Mg3Zn2O5 (I4/mmm) by MACE-MPA-0+D3(BJ) (machine-learned potential) -> volume 9.6 Å³/atom
Ca2TiRuO6 (Fm-3m) by SevenNet-0 (machine-learned potential) -> volume 11.9 Å³/atom
Y2PtZn (P4/mmm), +0.5% biaxial strain in the (001) plane by DFT-PBEsol -> volume 21.3 Å³/atom
Pb$_{3}$F$_{5}$I (Cmc2$_{1}$), at p = 1.5 GPa by PET-OMat-S (machine-learned potential) -> volume 20.3 Å³/atom
Co (Fm-3m) by AM05 -> volume 10.4 Å³/atom; vs measured: volume = 11.13 Å³/atom (diffraction)
GaAlO3 (I4/mcm) by DFT-PBE -> volume 9.8 Å³/atom
Sr2NiMoO6 (I4/m) by DFT (r2SCAN) -> volume 12.2 Å³/atom; vs measured: volume = 12.16 Å³/atom (diffraction)
PbSi$_{7}$C$_{8}$ (P3m1), at p = 20 GPa by PET-OMat-S (machine-learned potential) -> volume 10.4 Å³/atom
CdS (P63mc) by LAK -> volume 26.6 Å³/atom; vs measured: CdS (F-43m): volume = 24.81 Å³/atom (diffraction)
α-BeCl2 (Ibam) by DFT (LDA) -> volume 19.8 Å³/atom; vs measured: volume = 22.58 Å³/atom (diffraction)
CdSnS$_{3}$ (R3m), uniaxially strained by -3% along [1$\bar{1}$00] by PBE+D3(BJ) -> volume 21.5 Å³/atom
Co2Pd (P-3m1), +0.75% uniaxial strain along [0001] by MEAM (force field) -> volume 12.5 Å³/atom
PbCdH4 (P4/mmm), at 8 GPa by DFT-PBE -> volume 11.3 Å³/atom
MgCd$_{2}$S$_{3}$ (P6$_{3}$mc), +1% (10$\bar{1}$0) biaxial strain by DFT (r2SCAN) -> volume 24.7 Å³/atom
W$_{3}$MoO$_{12}$ (I4mm), at p = 6 GPa by MACE-MPA-0 (machine-learned potential) -> volume 14.0 Å³/atom
nickel selenide (Fm$\bar{3}$m), +0.5% (001) biaxial strain by DFT-PBE -> volume 15.8 Å³/atom; vs measured: unstrained NiSe (P63/mmc): volume = 15.55 Å³/atom (diffraction)
Co$_{4}$HfZrSi$_{4}$ (C2/m), +1% (100) biaxial strain by PET-OMAD-S (machine-learned potential) -> volume 13.2 Å³/atom
CaCu5 (P6/mmm) by DFT-PBE -> volume 15.4 Å³/atom
Ti$_{3}$VO$_{8}$ (C2/m), uniaxially strained by +1.5% along [010] by DFT-PBEsol -> volume 10.2 Å³/atom
monoclinic NbTe2 (C2/m), +1.6% biaxial strain in the (001) plane by r2SCAN+D3(BJ) -> volume 27.0 Å³/atom; vs measured: unstrained NbTe2 (C2/m): volume = 26.20 Å³/atom (diffraction)
ZrRuSi (P$\bar{6}$2m) by PET-OMAD-S (machine-learned potential) -> volume 15.6 Å³/atom; vs measured: volume = 15.78 Å³/atom (diffraction)
KScTi$_{2}$O$_{6}$ (Pmm2) by LAK -> volume 12.7 Å³/atom
TiVW$_{2}$N$_{2}$ (C2) by PET-OMat-S (machine-learned potential) -> volume 11.9 Å³/atom
Pb2Sn2SeSTe2 (Pm), -1% biaxial strain in the (001) plane by DFT-PBE -> volume 30.7 Å³/atom